Relaxed structures from a DFT study of interstitial Mn in Pb2ZrTiO6 (R3m)

They can include metastable forms and reference structures, such as a clean host or a free molecule. Learned potentials proposed many of the starting structures, and made any amorphous part.

A periodic cell (78 O, 26 Pb, 13 Ti and 13 Zr atoms), relaxed in r2SCAN:
130
Lattice="11.4679 -3.3105 4.7477 8.6009 1.6552 -9.4954 2.867 8.2762 9.4954" pbc="T T T"
O 9.882 2.528 -7.628
Ti 8.6 1.652 -6.246
O 7.225 0.718 -5.311
O 12.96 0.707 -5.323
O 10.094 0.924 -5.322
O 8.488 3.3 -5.316
Pb 11.478 3.294 -4.788
Zr 11.474 -0.015 -3.873
Zr 17.197 -0.009 -3.868
Zr 8.605 4.95 -3.869
O 12.926 -0.996 -2.871
O 18.655 -0.997 -2.867
O 15.624 -0.788 -2.867
O 5.861 1.741 -2.862
O 11.598 1.742 -2.88
O 17.343 1.742 -2.879
O 10.055 3.965 -2.867
O 7.003 4.202 -2.875
O 12.756 4.186 -2.867
Pb 8.627 1.611 -2.447
Pb 14.323 1.663 -2.441
Pb 11.489 6.634 -2.446
Ti 14.335 -1.664 -1.496
Ti 5.745 3.297 -1.496
Ti 11.461 3.309 -1.499
Ti 17.197 3.315 -1.496
O 2.754 -0.019 -0.56
O 8.475 -0.01 -0.568
O 14.216 -0.016 -0.565
O 4.353 2.38 -0.565
O 10.086 2.369 -0.571
O 15.828 2.361 -0.567
O 7.217 2.582 -0.556
O 12.951 2.562 -0.571
O 18.685 2.561 -0.572
O 11.352 4.942 -0.559
O 17.093 4.945 -0.555
O 12.964 7.324 -0.564
O 10.091 7.527 -0.578
Pb 5.74 -0.017 -0.041
Pb 11.478 -0.013 -0.037
Pb 17.199 0.011 -0.043
Pb 8.602 4.939 -0.04
Pb 14.313 4.979 -0.038
Zr 8.606 1.637 0.882
Zr 2.869 1.656 0.88
Zr 14.334 1.658 0.877
Zr 11.458 6.62 0.881
Zr 17.198 6.606 0.88
O 11.597 -1.57 1.876
O 4.304 0.639 1.88
O 15.771 0.639 1.874
O 10.054 0.65 1.884
O 7.008 0.886 1.878
O 12.754 0.872 1.878
O 2.99 3.402 1.884
O 8.73 3.396 1.874
O 14.459 3.4 1.882
O 20.177 3.396 1.874
O 7.171 5.601 1.879
O 12.899 5.602 1.873
O 18.654 5.633 1.884
O 9.871 5.848 1.878
O 15.602 5.858 1.878
O 11.585 8.364 1.878
Pb 8.6 -1.686 2.298
Pb 14.341 -1.61 2.299
Pb 5.762 3.32 2.3
Pb 11.49 3.318 2.304
Pb 17.219 3.291 2.3
Pb 8.606 8.279 2.308
Pb 14.347 8.303 2.297
Ti 5.74 -0.005 3.248
Ti 20.07 4.949 3.249
Ti 8.609 4.958 3.25
Ti 11.462 -0.008 3.252
Ti 14.342 4.959 3.253
O 10.099 -0.947 4.184
O 7.22 -0.751 4.177
O 12.956 -0.75 4.175
O 5.618 1.631 4.188
O 11.352 1.638 4.189
O 17.083 1.649 4.172
O 7.226 4.02 4.179
O 12.958 4.026 4.181
O 18.694 4.027 4.181
O 4.354 4.225 4.181
O 10.088 4.227 4.182
O 15.821 4.236 4.183
O 8.471 6.604 4.182
O 14.198 6.604 4.188
O 19.963 6.603 4.18
Pb 8.604 1.648 4.712
Pb 14.335 1.653 4.711
Pb 5.749 6.612 4.702
Pb 11.484 6.614 4.705
Pb 17.206 6.614 4.71
Zr 5.736 3.301 5.627
Zr 11.466 3.303 5.632
Zr 17.205 3.299 5.625
Zr 8.603 8.275 5.627
O 7.188 2.305 6.627
O 12.918 2.318 6.627
O 9.887 2.53 6.628
O 15.615 2.539 6.617
O 5.871 5.047 6.622
O 17.33 5.049 6.628
O 11.615 5.062 6.625
O 4.312 7.258 6.633
O 10.034 7.253 6.628
O 7.02 7.485 6.621
O 12.734 7.534 6.619
Pb 11.437 0.002 7.047
Pb 8.579 5.004 7.043
Pb 14.345 4.931 7.054
Ti 14.331 1.634 8
Ti 5.732 6.628 7.996
Ti 11.465 6.599 8
O 12.954 0.732 8.937
O 14.222 3.299 8.924
O 10.093 5.683 8.929
O 15.827 5.68 8.931
O 7.228 5.875 8.918
O 12.955 5.887 8.933
O 18.686 5.874 8.933
Pb 11.468 3.293 9.456
Zr 14.339 4.957 10.373
O 12.753 4.181 11.366
O 8.737 6.709 11.362
Pb 14.337 4.977 14.2

A periodic cell (1 Mn, 78 O, 26 Pb, 13 Ti and 13 Zr atoms, atomic moments summing to 1.2 μB), relaxed in r2SCAN:
131
Lattice="11.4679 -3.3105 4.7477 8.6009 1.6552 -9.4954 2.867 8.2762 9.4954" pbc="T T T"
O 9.954 2.429 -7.608
Ti 8.617 1.651 -6.262
O 10.021 0.828 -5.3
O 15.757 0.831 -5.325
O 7.147 0.869 -5.343
O 12.88 0.877 -5.33
O 8.551 3.326 -5.327
Pb 11.55 3.32 -4.799
Zr 11.485 0.026 -3.868
Zr 17.215 0.028 -3.887
Zr 8.679 4.976 -3.892
O 13.009 -0.865 -2.899
O 15.707 -0.887 -2.889
O 18.728 -0.864 -2.891
O 5.723 1.785 -2.907
O 11.499 1.753 -2.857
O 17.171 1.763 -2.878
O 10.116 4.049 -2.87
O 7.094 4.097 -2.899
O 12.826 4.085 -2.87
Pb 14.392 1.723 -2.495
Pb 8.576 1.753 -2.435
Pb 11.503 6.686 -2.447
Ti 5.695 3.345 -1.574
Ti 17.2 3.36 -1.587
Ti 14.33 -1.635 -1.531
Ti 11.471 3.351 -1.512
O 2.867 0.018 -0.561
O 8.662 0.001 -0.554
O 14.344 0 -0.586
O 4.303 2.449 -0.565
O 7.182 2.433 -0.576
O 10.05 2.481 -0.563
O 15.759 2.492 -0.588
O 11.431 5.001 -0.604
O 17.178 4.967 -0.561
O 12.936 7.429 -0.568
O 12.884 2.516 -0.545
O 18.585 2.472 -0.535
O 10.078 7.489 -0.549
Pb 11.424 0.078 -0.065
Pb 17.343 0.07 -0.119
Pb 5.753 0.191 -0.082
Pb 8.583 5.071 -0.071
Pb 14.459 5.141 -0.137
Zr 14.287 1.669 0.757
Zr 2.868 1.655 0.887
Zr 8.591 1.718 0.86
Zr 11.492 6.641 0.855
Pb 17.663 3.662 1.656
O 12.989 5.647 1.83
O 15.725 5.75 1.828
O 11.446 -1.531 1.872
O 4.384 0.802 1.875
O 7.083 0.798 1.875
O 10.119 0.804 1.873
O 12.826 0.768 1.851
O 15.803 0.853 1.94
O 2.811 3.394 1.939
O 8.566 3.442 1.874
O 20.1 3.414 1.907
O 9.992 5.718 1.88
O 7.259 5.787 1.877
O 18.752 5.837 1.891
O 11.49 8.372 1.891
O 14.464 3.299 2.014
Pb 8.599 -1.634 2.289
Pb 14.299 -1.581 2.32
Pb 5.752 3.425 2.295
Pb 11.446 3.433 2.308
Pb 8.548 8.307 2.276
Pb 14.402 8.336 2.314
Mn 15.821 2.409 3.102
Ti 5.754 0.041 3.236
Ti 11.412 0.026 3.197
Ti 8.593 5.019 3.205
Ti 14.323 5.017 3.184
Ti 20.102 5.015 3.257
O 10.015 -0.796 4.157
O 12.9 -0.794 4.169
O 5.729 1.669 4.185
O 11.468 1.657 4.186
O 17.222 1.683 4.239
O 15.737 4.034 4.171
O 4.27 4.12 4.216
O 9.988 4.099 4.18
O 7.137 4.167 4.174
O 12.86 4.168 4.194
O 18.704 4.2 4.221
O 8.626 6.641 4.183
O 14.376 6.636 4.158
O 20.133 6.674 4.167
Pb 11.452 -3.298 4.721
Pb 8.605 1.733 4.664
Pb 17.237 6.638 4.686
Pb 5.784 6.66 4.686
Pb 11.475 6.671 4.705
Pb 13.921 1.502 4.77
Zr 17.172 3.337 5.573
Zr 5.73 3.358 5.603
Zr 11.431 3.39 5.606
Zr 8.605 8.331 5.595
O 7.232 2.43 6.611
O 9.935 2.42 6.612
O 5.717 5.082 6.63
O 11.398 5.098 6.624
O 17.187 5.092 6.591
O 12.86 7.35 6.622
O 4.42 7.442 6.625
O 7.14 7.367 6.628
O 10.143 7.46 6.612
O 15.716 2.44 6.72
O 12.911 2.499 6.723
Pb 14.352 5.004 7.028
Pb 8.611 5.107 7.018
Pb 11.483 0.042 7.087
Ti 14.381 1.696 7.971
Ti 5.738 6.676 7.972
Ti 11.475 6.68 7.978
O 12.873 0.851 8.946
O 12.868 5.734 8.916
O 7.145 5.756 8.919
O 10.011 5.849 8.894
O 15.755 5.797 8.891
O 18.609 5.753 8.9
O 14.293 3.321 8.97
Pb 11.725 3.406 9.321
Zr 8.633 5.092 10.332
Zr 14.375 5.011 10.364
O 12.867 4.088 11.358
O 8.565 6.763 11.387

A periodic cell (1 Mn, 78 O, 26 Pb, 13 Ti and 13 Zr atoms, charge +2, atomic moments summing to 2.9 μB), relaxed in r2SCAN:
131
Lattice="11.4679 -3.3105 4.7477 8.6009 1.6552 -9.4954 2.867 8.2762 9.4954" pbc="T T T"
O 9.969 2.407 -7.613
Ti 8.645 1.646 -6.26
O 10.027 0.817 -5.296
O 15.762 0.827 -5.305
O 7.152 0.87 -5.321
O 12.893 0.862 -5.305
O 8.582 3.325 -5.33
Pb 11.587 3.294 -4.812
Zr 11.52 -0.001 -3.859
Zr 17.235 0.007 -3.877
Zr 8.699 4.944 -3.876
O 13.013 -0.877 -2.861
O 15.72 -0.946 -2.898
O 18.731 -0.888 -2.873
O 11.426 1.738 -2.857
O 17.187 1.746 -2.867
O 5.626 1.83 -2.915
O 7.084 4.102 -2.912
O 10.138 4.054 -2.854
O 12.847 4.053 -2.884
Pb 8.792 1.662 -2.479
Pb 14.449 1.784 -2.539
Pb 11.539 6.714 -2.448
Ti 17.22 3.339 -1.566
Ti 14.364 -1.649 -1.528
Ti 5.788 3.247 -1.543
Ti 11.499 3.359 -1.505
O 2.85 0.013 -0.567
O 8.627 0.022 -0.565
O 14.396 -0.044 -0.551
O 4.324 2.442 -0.568
O 7.158 2.502 -0.569
O 10.055 2.482 -0.565
O 12.911 2.503 -0.577
O 15.773 2.494 -0.594
O 18.608 2.488 -0.553
O 11.45 4.984 -0.58
O 17.164 4.97 -0.565
O 10.099 7.483 -0.553
O 12.937 7.434 -0.549
Pb 11.425 0.02 -0.059
Pb 5.787 0.051 -0.06
Pb 17.36 0.08 -0.12
Pb 8.658 5.027 -0.057
Pb 14.481 5.075 -0.103
Zr 14.272 1.611 0.725
Zr 2.899 1.646 0.88
Zr 8.621 1.688 0.866
Zr 11.513 6.623 0.881
Pb 17.715 3.611 1.685
O 12.794 0.782 1.836
O 15.703 5.753 1.844
O 11.437 -1.542 1.888
O 4.352 0.728 1.887
O 7.058 0.828 1.868
O 10.107 0.789 1.884
O 8.586 3.425 1.869
O 20.125 3.405 1.899
O 13.006 5.649 1.862
O 7.229 5.72 1.863
O 9.952 5.753 1.857
O 18.754 5.814 1.911
O 11.47 8.357 1.905
O 15.789 0.921 1.986
O 14.433 3.288 1.976
O 2.818 3.369 1.968
Pb 8.64 -1.691 2.286
Pb 14.378 -1.632 2.321
Pb 11.486 3.318 2.311
Pb 5.834 3.365 2.287
Pb 8.651 8.32 2.281
Pb 14.44 8.393 2.292
Mn 15.761 2.478 3.071
Ti 5.779 0.031 3.245
Ti 11.438 -0.007 3.215
Ti 8.623 4.996 3.233
Ti 14.295 5.044 3.221
Ti 20.129 4.984 3.273
O 17.101 1.667 4.142
O 15.736 4.043 4.138
O 10.025 -0.803 4.174
O 12.9 -0.797 4.183
O 5.711 1.671 4.173
O 11.475 1.667 4.177
O 4.296 4.15 4.221
O 7.167 4.147 4.165
O 10.022 4.125 4.153
O 12.88 4.173 4.181
O 18.704 4.172 4.208
O 8.614 6.621 4.192
O 14.377 6.602 4.199
O 20.136 6.652 4.167
Pb 8.648 1.682 4.667
Pb 17.26 6.622 4.687
Pb 5.812 6.679 4.689
Pb 11.472 6.694 4.721
Pb 13.952 1.478 4.795
Zr 17.214 3.305 5.591
Zr 5.758 3.359 5.616
Zr 11.447 3.382 5.628
Zr 8.613 8.325 5.605
O 7.214 2.374 6.609
O 9.91 2.46 6.591
O 11.391 5.105 6.634
O 17.119 5.051 6.578
O 4.399 7.393 6.641
O 7.1 7.417 6.629
O 12.811 7.423 6.627
O 10.108 7.451 6.623
O 12.899 2.478 6.714
O 15.667 2.465 6.679
O 5.753 5.068 6.656
Pb 14.468 4.938 7.019
Pb 8.665 5.08 7.038
Pb 11.526 0.013 7.081
Ti 14.411 1.664 7.992
Ti 5.759 6.646 7.994
Ti 11.501 6.651 7.995
O 12.885 0.868 8.945
O 18.614 5.71 8.88
O 7.164 5.797 8.943
O 12.873 5.782 8.946
O 15.778 5.772 8.91
O 10.004 5.865 8.914
O 14.283 3.32 8.959
Pb 11.758 3.345 9.32
Pb 2.893 8.267 9.462
Zr 8.647 5.044 10.361
Zr 14.396 4.996 10.371
O 12.862 4.087 11.359
O 8.597 6.749 11.387

A periodic cell (1 Mn, 78 O, 26 Pb, 13 Ti and 13 Zr atoms, charge +4, atomic moments summing to 2.9 μB), relaxed in r2SCAN:
131
Lattice="11.4679 -3.3105 4.7477 8.6009 1.6552 -9.4954 2.867 8.2762 9.4954" pbc="T T T"
O 10.016 2.457 -7.62
Ti 8.68 1.649 -6.264
O 7.224 0.842 -5.321
O 10.099 0.847 -5.309
O 12.974 0.86 -5.294
O 8.588 3.328 -5.337
Pb 11.622 3.299 -4.797
Zr 11.562 0.02 -3.854
Zr 17.297 0.023 -3.868
Zr 8.723 4.912 -3.9
O 13.053 -0.867 -2.858
O 15.753 -0.887 -2.9
O 18.775 -0.909 -2.872
O 5.691 1.835 -2.927
O 11.51 1.775 -2.869
O 7.112 4.111 -2.894
O 10.189 4.078 -2.866
O 12.876 4.121 -2.875
O 17.246 1.756 -2.842
Pb 8.802 1.611 -2.46
Pb 14.496 1.719 -2.545
Pb 11.646 6.614 -2.454
Ti 5.849 3.211 -1.554
Ti 14.408 -1.671 -1.531
Ti 11.524 3.35 -1.51
Ti 17.259 3.337 -1.498
O 2.869 0.008 -0.562
O 14.434 -0.038 -0.567
O 4.408 2.408 -0.578
O 7.218 2.502 -0.562
O 10.101 2.482 -0.569
O 12.953 2.523 -0.579
O 15.794 2.485 -0.599
O 11.469 4.987 -0.577
O 12.976 7.418 -0.572
O 8.658 0.02 -0.546
O 18.634 2.494 -0.498
O 17.193 4.955 -0.51
O 10.116 7.479 -0.539
Pb 11.458 -0.024 -0.073
Pb 17.401 0.079 -0.142
Pb 8.744 5.037 -0.059
Pb 14.54 5.052 -0.131
Pb 0.106 0.015 -0.029
Pb 5.866 0.067 -0.046
Zr 14.283 1.597 0.685
Zr 2.969 1.634 0.855
Zr 8.687 1.706 0.88
Zr 11.567 6.629 0.877
O 12.824 0.764 1.804
O 2.855 3.442 1.838
O 18.734 5.685 1.848
O 11.516 -1.556 1.912
O 4.421 0.762 1.912
O 7.134 0.821 1.871
O 10.15 0.776 1.919
O 8.642 3.442 1.872
O 20.066 3.402 1.856
O 13.047 5.631 1.856
O 7.291 5.742 1.86
O 15.723 5.748 1.865
O 10.012 5.765 1.868
O 11.57 8.372 1.888
O 15.8 0.932 2.011
O 14.469 3.251 2.005
Pb 17.842 3.634 1.969
Pb 14.42 -1.63 2.302
Pb 8.707 -1.538 2.303
Pb 5.873 3.366 2.283
Pb 11.544 3.352 2.31
Pb 8.707 8.32 2.291
Pb 14.45 8.413 2.313
Mn 15.749 2.449 3.081
Ti 11.531 0.011 3.21
Ti 8.661 5 3.231
Ti 14.319 5.079 3.218
Ti 5.822 0.037 3.254
Ti 20.24 5.041 3.281
O 17.093 1.684 4.124
O 15.765 3.995 4.119
O 18.707 4.146 4.137
O 7.249 -0.789 4.192
O 10.125 -0.798 4.199
O 13.035 -0.716 4.172
O 5.798 1.684 4.186
O 11.662 1.676 4.194
O 4.331 4.14 4.191
O 10.067 4.111 4.161
O 7.209 4.172 4.161
O 12.924 4.208 4.181
O 8.667 6.628 4.194
O 14.414 6.622 4.204
O 20.131 6.659 4.164
Pb 8.649 1.678 4.715
Pb 5.857 6.668 4.688
Pb 11.529 6.712 4.721
Pb 17.325 6.682 4.692
Pb 14.031 1.533 4.872
Zr 5.814 3.342 5.614
Zr 17.264 3.322 5.622
Zr 11.452 3.404 5.612
Zr 8.66 8.308 5.606
O 7.299 2.425 6.622
O 9.996 2.451 6.645
O 12.998 2.45 6.598
O 5.778 5.076 6.636
O 17.196 5.077 6.573
O 4.439 7.391 6.634
O 7.148 7.413 6.634
O 10.16 7.451 6.641
O 12.865 7.453 6.639
O 15.716 2.463 6.659
O 11.484 5.107 6.65
Pb 14.454 5.001 7.031
Pb 11.549 0.031 7.054
Pb 8.673 5.052 7.052
Ti 14.444 1.688 8.021
Ti 5.785 6.647 7.98
Ti 11.525 6.643 8.008
O 12.922 0.853 8.902
O 14.312 3.324 8.941
O 18.674 5.73 8.881
O 7.2 5.774 8.929
O 10.064 5.83 8.929
O 12.938 5.801 8.948
O 15.819 5.779 8.915
Pb 11.709 3.377 9.341
Zr 14.427 4.99 10.384
Zr 8.638 5.054 10.365
O 12.859 4.083 11.355
O 8.673 6.749 11.409

A periodic cell (1 Mn, 78 O, 26 Pb, 13 Ti and 13 Zr atoms, charge +6, atomic moments summing to 1.2 μB), relaxed in r2SCAN:
131
Lattice="11.4679 -3.3105 4.7477 8.6009 1.6552 -9.4954 2.867 8.2762 9.4954" pbc="T T T"
O 9.945 2.426 -7.6
Ti 8.641 1.56 -6.268
O 7.229 0.705 -5.291
O 12.951 0.717 -5.288
O 10.061 0.911 -5.271
O 8.465 3.316 -5.319
Pb 11.467 3.374 -4.813
Zr 17.134 -0.02 -3.932
Zr 8.617 4.964 -3.852
Zr 11.473 0.02 -3.848
O 18.715 -0.808 -2.855
O 15.596 -0.747 -2.856
O 17.488 1.786 -2.916
O 6.968 4.246 -2.87
O 12.739 4.238 -2.858
O 12.88 -1.033 -2.847
O 5.872 1.73 -2.841
O 11.615 1.753 -2.832
O 10.025 3.952 -2.844
Pb 8.655 1.666 -2.462
Pb 14.271 1.695 -2.489
Pb 11.444 6.623 -2.481
Ti 14.32 -1.659 -1.489
Ti 5.726 3.252 -1.509
Ti 11.458 3.313 -1.492
Ti 17.1 3.35 -1.5
O 2.679 -0.026 -0.565
O 8.381 -0.001 -0.57
O 14.131 -0.026 -0.555
O 4.363 2.32 -0.568
O 10.089 2.347 -0.563
O 15.831 2.34 -0.562
O 18.693 2.574 -0.642
O 13.01 7.251 -0.56
O 10.095 7.539 -0.582
O 7.194 2.637 -0.529
O 12.951 2.611 -0.539
O 11.299 4.94 -0.529
O 16.995 4.943 -0.53
Pb 5.827 -0.019 -0.089
Pb 11.525 -0.008 -0.146
Pb 8.65 4.933 -0.088
Pb 14.291 5.07 -0.142
Pb 17.156 -0.009 -0.025
Zr 2.917 1.56 0.845
Zr 14.298 1.63 0.844
Zr 8.602 1.652 0.865
Zr 11.431 6.637 0.855
Zr 17.194 6.617 0.904
O 2.726 3.426 1.783
O 11.661 -1.614 1.929
O 10.034 0.645 1.915
O 15.713 0.566 1.868
O 4.3 0.655 1.939
O 6.996 0.908 1.886
O 12.719 0.867 1.885
O 8.705 3.401 1.86
O 20.113 3.411 1.883
O 12.856 5.529 1.878
O 7.142 5.566 1.884
O 18.629 5.65 1.915
O 9.853 5.857 1.86
O 15.543 5.856 1.871
O 11.496 8.374 1.896
O 14.468 3.251 2.071
Pb 14.423 -1.635 2.217
Pb 17.386 3.322 2.211
Pb 11.544 3.411 2.216
Pb 8.542 -1.736 2.251
Pb 5.852 3.314 2.251
Pb 8.603 8.257 2.319
Pb 14.434 8.412 2.287
Ti 11.35 -0.099 3.079
Ti 8.6 4.957 3.222
Ti 14.306 5.115 3.197
Ti 5.743 0.025 3.26
Ti 20.07 4.96 3.253
O 10.063 -1.007 4.108
O 16.915 1.689 4.119
O 4.332 4.211 4.139
O 10.107 4.226 4.131
O 7.22 -0.706 4.203
O 5.616 1.642 4.203
Pb 14.675 2.202 4.189
O 7.243 3.981 4.16
O 12.954 4.027 4.194
O 18.677 4.011 4.185
O 15.739 4.223 4.233
O 8.422 6.616 4.152
O 14.165 6.634 4.211
O 19.929 6.598 4.217
O 12.879 -0.681 4.329
O 11.441 1.499 4.418
Pb 11.462 -3.26 4.677
Pb 8.582 1.689 4.665
Pb 5.771 6.633 4.665
Pb 17.192 6.631 4.718
Pb 11.468 6.714 4.697
Mn 12.798 0.776 5.481
Zr 5.732 3.297 5.598
Zr 17.241 3.32 5.648
Zr 11.402 3.456 5.596
Zr 8.576 8.268 5.616
O 7.12 2.181 6.617
O 12.763 2.241 6.617
O 15.54 2.577 6.568
O 9.722 2.817 6.628
O 6.02 5.031 6.627
O 4.272 7.146 6.625
O 9.933 7.127 6.631
O 6.946 7.576 6.61
O 12.669 7.593 6.649
O 17.34 5.048 6.655
O 11.679 5.084 6.676
Pb 14.421 4.928 6.989
Pb 8.612 5.028 7.127
Pb 11.07 -0.307 7.188
Ti 14.322 1.646 8.004
Ti 5.704 6.632 7.966
Ti 11.516 6.611 8.017
O 14.139 3.309 8.889
O 10.077 5.639 8.928
O 7.242 5.896 8.897
O 12.992 0.74 9.005
O 15.833 5.648 8.951
O 18.684 5.922 8.956
O 12.945 5.956 9.006
Pb 11.493 3.286 9.399
Zr 14.336 4.921 10.358
O 12.729 4.191 11.371
O 8.702 6.708 11.393

A periodic cell (1 Mn, 36 O, 12 Pb, 6 Ti and 6 Zr atoms, charge +7, net moment 4 μB), relaxed in HSE06 with forces of up to 0.17 eV/Å left:
61
Lattice="5.7339 -6.621 -4.7477 -2.867 8.2762 -4.7477 5.7339 6.621 4.7477" pbc="T T T"
O 4.195 2.42 -7.591
Pb 2.501 4.548 -7.11
Ti 2.988 1.519 -6.27
O 4.455 0.874 -5.351
O 7.2 5.888 -5.377
O 2.676 3.233 -5.331
O 1.455 5.901 -5.275
O 5.788 -1.835 -5.065
O 4.469 5.638 -5.061
Pb 5.724 3.42 -4.894
Pb 2.922 -1.686 -4.826
Mn 7.176 -2.526 -3.97
Zr 5.716 0.105 -3.869
Zr 8.588 4.941 -3.864
Zr 2.825 4.819 -3.842
O 3.972 3.384 -2.867
O 1.161 4.279 -2.872
O 6.849 4.262 -2.915
O 8.628 6.688 -2.871
O 4.165 9.126 -2.874
O 7.189 9.058 -2.875
O 3.134 -3.202 -2.843
O 7.043 -1.104 -2.785
O 3.95 -0.26 -2.808
O 6.09 1.702 -2.773
O 1.467 8.747 -2.785
O 0.803 1.678 -2.678
Pb 8.621 1.587 -2.575
Pb 5.904 6.669 -2.592
O 3.186 6.342 -2.493
Pb 0.159 6.594 -2.511
Pb 2.978 1.609 -2.176
Ti 5.814 3.219 -1.557
Ti -0.03 3.296 -1.584
Ti 2.976 8.515 -1.589
Ti 2.798 -1.719 -1.471
Ti 8.51 -1.713 -1.386
O 5.321 4.945 -0.693
O 2.594 0.039 -0.591
O 8.414 -0.003 -0.603
O 4.433 2.088 -0.576
O 10.17 2.32 -0.641
O 7.347 7.189 -0.56
O 7.194 2.759 -0.49
O 2.739 9.927 -0.534
O 4.383 12.304 -0.518
O 1.607 2.702 -0.426
Pb 3.384 5.785 -0.415
O 1.711 7.167 -0.422
O 4.464 7.687 -0.437
Pb 5.73 -0.06 -0.24
Pb 5.711 10.058 -0.163
Zr 8.583 1.634 0.783
Zr 5.994 6.753 0.875
Zr 2.921 1.519 0.963
O 4.143 5.888 1.647
O 7.123 5.42 1.831
O 2.801 3.395 1.856
O 4.305 10.511 1.925
Pb 5.632 3.575 2.131
Pb 5.74 6.621 4.677

A periodic cell (1 Mn, 36 O, 12 Pb, 6 Ti and 6 Zr atoms, charge +6, net moment 3 μB), relaxed in HSE06 with forces of up to 0.11 eV/Å left:
61
Lattice="5.7339 -6.621 -4.7477 -2.867 8.2762 -4.7477 5.7339 6.621 4.7477" pbc="T T T"
O 4.187 2.436 -7.588
Pb 2.404 4.523 -7.089
Ti 3.005 1.492 -6.284
O 2.753 3.288 -5.357
O 1.526 5.841 -5.356
O 7.212 5.844 -5.387
O 4.403 0.842 -5.308
O 4.498 5.688 -5.087
O 5.775 -1.834 -5.035
Pb 5.75 3.455 -4.882
Pb 2.982 -1.696 -4.808
Pb 0.019 3.332 -4.809
Mn 7.108 -2.585 -3.958
Zr 5.773 0.105 -3.886
Zr 2.872 4.895 -3.856
Zr 8.618 4.95 -3.883
O 3.206 -3.196 -2.903
O 4.193 3.651 -2.897
O 1.251 4.192 -2.863
O 6.929 4.258 -2.889
O 8.587 6.722 -2.876
O 4.169 9.113 -2.862
O 7.212 9.13 -2.883
O 7.038 -1.143 -2.79
O 4.058 -0.432 -2.77
O 0.236 1.716 -2.768
O 1.464 8.816 -2.771
O 6.036 1.688 -2.724
Pb 8.722 1.548 -2.632
O 3.042 6.47 -2.59
Pb 0.268 6.596 -2.472
Pb 5.903 6.661 -2.524
Pb 3.131 1.675 -2.362
Ti -0.084 3.23 -1.607
Ti 2.964 8.471 -1.574
Ti 2.792 -1.658 -1.453
Ti 5.851 3.271 -1.544
Ti 8.555 -1.711 -1.432
O 5.423 4.991 -0.675
O 8.409 0.012 -0.631
O 4.413 2.183 -0.573
O 10.078 2.361 -0.621
O 4.38 12.278 -0.557
O 2.691 -0.084 -0.469
O 7.289 7.322 -0.545
O 4.373 7.552 -0.474
O 2.787 9.901 -0.493
O 1.465 2.604 -0.389
O 7.195 2.771 -0.434
Pb 3.287 5.599 -0.437
O 1.613 7.25 -0.45
Pb 5.723 -0.059 -0.274
Pb 0.047 0.045 -0.052
Zr 8.534 1.604 0.738
Zr 2.931 1.517 0.913
Zr 5.9 6.675 0.87
O 4.152 5.844 1.747
O 2.754 3.371 1.859
O 7.164 5.457 1.875
O 4.32 10.619 1.954
Pb 5.68 3.539 2.184

A periodic cell (1 Mn, 36 O, 12 Pb, 6 Ti and 6 Zr atoms, charge +5, net moment 2 μB), relaxed in HSE06 with forces of up to 0.13 eV/Å left:
61
Lattice="5.7339 -6.621 -4.7477 -2.867 8.2762 -4.7477 5.7339 6.621 4.7477" pbc="T T T"
O 1.723 2.51 -7.727
O 3.061 0.168 -7.612
O 4.373 2.539 -7.486
Ti 2.864 1.611 -6.144
O 5.767 -1.652 -5.266
O 2.926 3.327 -5.285
O 4.245 5.904 -5.299
O 7.185 5.939 -5.32
O 4.324 0.915 -5.222
O 1.291 5.768 -5.171
Pb 5.586 3.152 -4.861
Pb -2.443 8.482 -4.487
Zr 2.775 4.91 -3.858
Zr 8.546 4.938 -3.88
Zr 5.585 -0.063 -3.848
O 7.265 -0.753 -2.886
O 4.471 4.2 -2.924
O -1.223 4.28 -2.93
O 4.356 9.049 -2.858
O 1.719 9.306 -2.853
O 5.8 1.766 -2.815
O 2.913 6.73 -2.833
Pb 3.322 10.947 -2.754
O 4.129 -0.87 -2.729
Pb 8.355 1.536 -2.661
O 7.209 4.105 -2.693
O 1.522 4.02 -2.613
Pb 5.559 6.435 -2.587
Pb 5.846 -3.447 -2.491
Pb -0.153 6.493 -2.491
Pb 2.621 1.64 -2.442
Ti 8.448 -1.652 -1.585
Ti -0.131 3.297 -1.587
Ti 2.959 -1.663 -1.487
Ti 5.603 3.335 -1.547
Ti 2.802 8.165 -1.485
O 8.413 0.072 -0.632
O 4.109 2.634 -0.642
O 9.837 2.665 -0.649
O 5.7 5.04 -0.622
O 3.048 9.971 -0.577
O 4.128 12.557 -0.614
O 1.448 7.531 -0.498
O 4.246 7.487 -0.527
O 7.211 7.495 -0.508
O 2.73 -0.016 -0.429
O 1.174 2.283 -0.45
O 6.912 2.599 -0.255
Pb 8.364 4.721 -0.215
Pb 2.615 4.933 -0.233
Pb 5.575 9.882 -0.155
Pb 5.88 -0.135 -0.145
Zr 8.76 1.555 0.73
Zr 5.667 6.697 0.715
Zr 3.017 1.753 0.887
O 5.693 8.457 1.823
O 8.436 3.348 1.939
O 2.7 3.496 1.861
O 4.331 5.767 2.03
O 6.995 5.753 2.033
Mn 5.64 5.033 3.093
